First-principles data

DFT-r2SCAN gives HfGeSi (Cmcm) an atomic volume of 17.0 Å³ per atom. DFT-r2SCAN predicts that MoMgN2 (#160) has an atomic volume of 9.7 Å³ per atom. As measured, MoMgN2 (P63/mmc) has a volume of 9.68 Å³/atom (298 K, diffraction). DFT-r2SCAN gives Sc2MnSe2S2 (#8) an atomic volume of 21.6 Å³ per atom. DFT-r2SCAN gives YHf2Zr10C8O8 (C2/m) an atomic volume of 13.9 Å³ per atom. DFT-r2SCAN gives MgCsSb (#129) an atomic volume of 36.7 Å³ per atom. r2SCAN+rVV10 predicts that Bi2AuSr2Ba2 (#166) has an atomic volume of 38.3 Å³ per atom. r2SCAN+rVV10 gives Li2ZrCl6 (P42/mnm) an atomic volume of 22.1 Å³ per atom. r2SCAN+U gives Rb2CrO4 (rubidium chromate) (#62) an atomic volume of 18.5 Å³ per atom. When it is measured, the volume is 18.61 Å³/atom (diffraction). DFT-r2SCAN predicts that AlTaMn2 (#225) has an atomic volume of 14.5 Å³ per atom. DFT-r2SCAN predicts that ZnMgCa2As2Se (#160) has an atomic volume of 23.2 Å³ per atom. r2SCAN+rVV10 gives pyrochlore Nb2Sn2O7 an atomic volume of 13.5 Å³ per atom. DFT-r2SCAN predicts that ordered Hf0.5Zr0.5NiGe (#115) has an atomic volume of 16.6 Å³ per atom. DFT-r2SCAN predicts that BaY2Sc29S32 (P4/mmm) has an atomic volume of 18.4 Å³ per atom. r2SCAN+rVV10 gives Ga2YCaAs3 (#156) an atomic volume of 23.4 Å³ per atom. DFT-r2SCAN gives Ga2AgLiO4 (#7) an atomic volume of 12.3 Å³ per atom. DFT-r2SCAN predicts that La2Bi4Al3Ir3O18 (P-3) has an atomic volume of 11.7 Å³ per atom. DFT-r2SCAN gives Re3W23GeAs (#99) an atomic volume of 15.7 Å³ per atom. r2SCAN+rVV10 gives In3GaO6 (Ia-3) an atomic volume of 12.2 Å³ per atom. r2SCAN+U predicts that MnBaO2 (#152) has an atomic volume of 17.5 Å³ per atom. DFT-r2SCAN predicts that Ga3RbO5 (#33) has an atomic volume of 14.8 Å³ per atom. r2SCAN+rVV10 gives BiLa3N (#194) an atomic volume of 26.5 Å³ per atom. r2SCAN+U predicts that MnLa2BaO5 (#140) has an atomic volume of 15.7 Å³ per atom. r2SCAN+rVV10 predicts that ordered Rb0.5Li0.5MgI3 (#162) has an atomic volume of 39.5 Å³ per atom. DFT-r2SCAN predicts that NbO(AsO4) (P21/c) has an atomic volume of 13.7 Å³ per atom. r2SCAN+rVV10 predicts that Th2NaO2Te2Cl (#139) has an atomic volume of 24.7 Å³ per atom. DFT-PBEsol gives Cd3Nb2Ta7P6S6 (#189) an atomic volume of 17.7 Å³ per atom. DFT-r2SCAN gives Ag3VO4 (silver orthovanadate) (#121) an atomic volume of 15.2 Å³ per atom. In experiments on Ag3VO4 (C2/c), the volume is 14.58 Å³/atom (100 K, diffraction). r2SCAN+rVV10 gives BiSb (bismuth antimonide) (#160) an atomic volume of 33.2 Å³ per atom. r2SCAN+rVV10 gives Ba2Ir9Al9 (Amm2) an atomic volume of 16.5 Å³ per atom. r2SCAN+rVV10 predicts that PbCr2Sn3O24P4 (#1) has an atomic volume of 14.2 Å³ per atom. DFT-r2SCAN predicts that Ir2La5O12 (#12) has an atomic volume of 15.4 Å³ per atom. r2SCAN+rVV10 predicts that ZnOHCl (#61) has an atomic volume of 13.3 Å³ per atom.